First-principles data

At the LDA level, rhombohedral Y₃InN₄ [R3̄m] shows an average volume per atom of 13.5 Å³/atom.

At the PBEsol level, LiSbZr2O6 [C2/m] shows an average Sb-site bond length (5 nearest neighbors) of 2.274 Å.

At the PBEsol level, monoclinic InHgH₂O₂ [C2] shows a ρ_calc of 7.420 g/cc, an average nearest-neighbor distance ⟨dNN⟩ of 1.457 Å, a cell length b of 6.618 Å, a unit cell dimension c of 2.818 Å, a conventional unit cell angle β of 92.59 ° and an average Hg-site bond length (2 nearest neighbors) of 2.579 Å.

According to PBEsol, B1 ScN (ε_biax = +3% in the (001) plane, all other strains zero) has an E_strain of 29.37 meV per atom and an average in-plane stress (tensile positive) of 13.17 GPa.

At the vdW-DF-cx level, Sn3CSi [R3m] shows a density of electronic states g(E) within roughly 0.2 eV on either side of the Fermi level of 0.230 states/eV per atom.

According to PBEsol, rhombohedral Pb₂Cd₂SnTe₅ [R3m] ((0001) plane strained biaxially by +1.5%) has an E_strain of 2.617 meV per atom and an average in-plane stress (tensile positive) of 0.967 GPa.

At the r2SCAN level, BaCaTi2O6 [Fm-3m] (+1.5% biaxial strain in the (111) plane, other dimensions held) (remark: doubtful: the result may have an error that comes from the set-up or the analysis) shows a conduction-band effective mass of 0.64 mₑ.

According to PBE, trigonal Ta₂Mo₄CN₅ [P3m1] (ε_biax = +2% in the (0001) plane, all other strains zero) has an average nearest-neighbor distance ⟨dNN⟩ of 2.214 Å, a minimum first-shell coordination distance d_min of Ta of 2.229 Å and a d_max from Ta to its first coordination shell of 2.264 Å.

According to HSE06@PBE, orthorhombic Mg₃NAs [Pnma] has a calculated band gap Eg of 2.32 eV.

According to r2SCAN, FeSi-type RhSn (-1% strain applied along the [110] axis) has a ρ_calc of 10.75 g/cc, an average nearest-neighbor distance ⟨dNN⟩ of 2.689 Å, a minimum first-shell coordination distance d_min of Rh of 2.684 Å, a d_max from Rh to its first coordination shell of 3.192 Å and a strain averaged over the two transverse directions of 0.335 %.

At the PBE level, tetragonal Cs₂ZrF₄Br₂ [P4/mmm] (+1% strain applied along the [001] axis) shows a lattice constant a of 4.517 Å, a ρ_calc of 3.873 g/cc, an average nearest-neighbor distance ⟨dNN⟩ of 2.630 Å, a minimum first-shell coordination distance d_min of Zr of 1.982 Å, a d_max from Zr to its first coordination shell of 1.982 Å and a strain averaged over the two transverse directions of -0.024 %.

According to r2SCAN, rhombohedral ordered Ta₀.₂₅Nb₀.₇₅Co₂ [R3m] ((0001) plane strained biaxially by +3%) has a density of electronic states g(E) within roughly 0.4 eV on either side of the Fermi level of 1.462 states/eV per atom.

According to PBEsol, Li2ZnTiH8 [P-1] (-1.5% uniaxial strain along [001]) has a d_max from H to its first coordination shell of 2.345 Å and a strain averaged over the two transverse directions of 0.223 %.

At the HSE06@PBE level, trigonal ordered MoS₀.₂₅Se₁.₇₅ [P3m1] ((0001) plane strained biaxially by -0.8%) shows a calculated minimum vertical band gap of 1.690 eV.

At the PET-OMat-S (machine-learned potential) level, ZrNbTi2Si4 [Cmmm] shows a min. optical phonon freq. at Γ (imag. as negative) of -69.25 cm⁻¹.

According to LDA, orthorhombic ZrWC [Ima2] has a density of electronic states g(E) within roughly 0.4 eV on either side of the Fermi level of 0.480 states/eV per atom.

According to r2SCAN, trigonal NbW₃CrN₅ [P3m1] (remark: doubtful) has a highest spin magnetic moment among all atomic sites of 1.752 μ_B.

According to WC, AgTe2Se [I4/mmm] (-1.5% uniaxial strain along [001]) has a mean Fermi velocity ⟨vF⟩ of 7.447 10⁵ m/s and a stress along the uniaxial loading direction (positive for tension) of -1.479 GPa.

At the PBE+D3(BJ) level, trigonal ZrTe₂ [P3̄m1] (external pressure of 6 GPa) shows an average volume per atom of 25.2 Å³/atom.

According to MACE-MPA-0 (machine-learned potential), BiScO3 [P3m1] has an average volume per atom of 13.7 Å³/atom. Measurements on BiScO3 (C2) find a volume of 13.73 Å³/atom (diffraction).

At the PET-OMAD-S (machine-learned potential) level, trigonal Pb₅C₄Ge [P3m1] shows a bulk modulus B0 of 72 GPa.

At the HSE06@PBE level, a two-dimensional crystal of CdPSe₃ shows an ionization potential of 6.13 eV.

According to PBE, orthorhombic Hf₃ZrTiN₅ [Imm2] (+6.75% [010]/[100] shear strain) has a density of electronic states g(E) within roughly 0.2 eV on either side of the Fermi level of 0.344 states/eV per atom, an E_strain of 20.95 meV per atom and a σ_shear of 8.843 GPa.

According to HSE06, a two-dimensional crystal of In₂SbBr (cell parameters taken from In₂SbCl) has a calculated minimum vertical band gap of 1.948 eV.